First-principles data

Task: estimate the PBE0 result for vacancy-ordered double perovskite Cl6Cs2Ti (external pressure of 1.5 GPa).
Answer: theoretical smallest direct gap 4.352 eV

Task: estimate the GGA-PBEsol result for Ni2CuIn3 in Cmmm.
Answer: formation enthalpy -0.18 eV atom⁻¹

Q: What does HSE06@PBE give for tetragonal Br4F2Mg3 in No. 139 (under biaxial strain of -1.2% in the (001) plane)?
A: The theoretical smallest direct gap is 4.584 eV.

Task: estimate the LDA result for rhombohedral C5Hf4Zr in No. 166 (under biaxial strain of -2.25% in the (0001) plane).
Answer: DOS near EF (about ±0.2 eV) 0.144 states/eV per atom

Q: What does PBE+D3(BJ) give for monoclinic HfSe4Sn in No. 10 (at the lattice parameters of HfPtSe4)?
A: The nearest-neighbor distance averaged over all atoms is 2.643 Å and the avg. NN distance at the Sn site (6 neighbors) is 2.687 Å.

Task: estimate the GGA-PBE result for Sn5C3 in P-43m.
Answer: formation enthalpy 0.95 eV atom⁻¹

Task: estimate the GGA-PBEsol result for orthorhombic FePd2Pt in No. 47.
Answer: DOS near EF (about ±0.2 eV) 0.974 states/eV per atom, avg. Fermi velocity vF 3.184 10⁵ m/s, spin polarisation of the electronic states near the Fermi level -31.22 % and highest spin moment of any atom 3.107 μB

Q: What does GGA-PBEsol give for monoclinic Al6GaN8Sc in No. 12?
A: The electron effective mass m* is 0.64 m_e.

Task: estimate the HSE06@PBE result for trigonal HgPbSe2 in No. 156.
Answer: theoretical energy band gap 0.97 eV

Q: What does r²SCAN give for tetragonal BrI5K2Si in No. 107 (remark: doubtful)?
A: The harmonic average of the effective mass of holes over crystal directions is 0.811 m_e.

Task: estimate the r²SCAN result for Si2GeSn in P-6m2.
Answer: DOS near EF (about ±0.2 eV) 0.112 states/eV per atom

Experimentally, CsF3Pb (Pm-3m) has a = 4.775 Å (diffraction) and a density of 6 g/cm³.
Task: estimate the GGA-PBE result for cubic CsF3Pb in No. 221.
Answer: lattice constant a 4.906 Å, theoretical density 5.584 g/cm3 and nearest-neighbor distance averaged over all atoms 2.656 Å

Q: What does GGA-PBE give for hexagonal BrCl2Rb3 in No. 187?
A: The lattice constant a is 4.668 Å, the c-axis lattice parameter is 12.52 Å, the theoretical density is 2.863 g/cm3 and the nearest-neighbor distance averaged over all atoms is 3.388 Å.

Task: estimate the r²SCAN result for trigonal Al3CoPt4 in No. 156 (remark: doubtful: it includes the strain energy of another functional's geometry).
Answer: formation enthalpy -0.58 eV atom⁻¹

Task: estimate the PBE+D3(BJ) result for InGa2As2Sb in P3m1.
Answer: softest optical mode frequency at q = 0 (negative if unstable) 31.21 cm^-1

Task: estimate the PBE+D3 result for cubic C4SiSn3 in No. 215 (under biaxial strain of +1.6% in the (001) plane).
Answer: cell volume per atom 15.0 Å³/atom

Task: estimate the GGA-PBEsol result for Ti2GaAl in Cmmm (+0.75% biaxial strain in the (100) plane).
Answer: largest Ga–ligand distance in the first coordination shell 2.820 Å and out-of-plane strain ε⊥ for the (100) orientation -0.529 %

Q: What does r²SCAN give for monoclinic As2Ga2PSb in No. 8?
A: The cell volume per atom is 24.4 Å³/atom.

Task: estimate the SevenNet-l3i5 (machine-learned potential) result for Cu2FeSnS4 in Fmm2 (+3% biaxial strain in the (001) plane, other dimensions held).
Answer: energy relative to the unstrained structure 14.81 meV/atom and half-trace of the in-plane stress tensor (compression negative) 3.602 GPa

Task: estimate the GGA-PBEsol result for tetragonal O6RuSr2Zr in No. 123 (uniaxial strain ε = -0.5% along [001]).
Answer: cell volume per atom 12.9 Å³/atom

Task: estimate the PBE+U result for orthorhombic MgMnO4Pd in No. 74.
Answer: magnetic moment per atom 0.00 μB per atom

Task: estimate the PET-OMat-S (machine-learned potential) result for trigonal Cd5HgS2Se4 in No. 156.
Answer: softest optical mode frequency at q = 0 (negative if unstable) 19.84 cm^-1

Task: estimate the r²SCAN result for orthorhombic CGeSiSn in No. 25.
Answer: DOS near EF (about ±0.2 eV) 0.268 states/eV per atom and avg. Fermi velocity vF 8.494 10⁵ m/s

Q: What does LDA give for an atomically thin sheet of PbTe?
A: The nearest-neighbor distance averaged over all atoms is 2.979 Å, the z_max − z_min of the atomic positions is 3.305 Å, the lattice constant a is 4.512 Å and the avg. NN distance at the Pb site (5 neighbors) is 3.161 Å.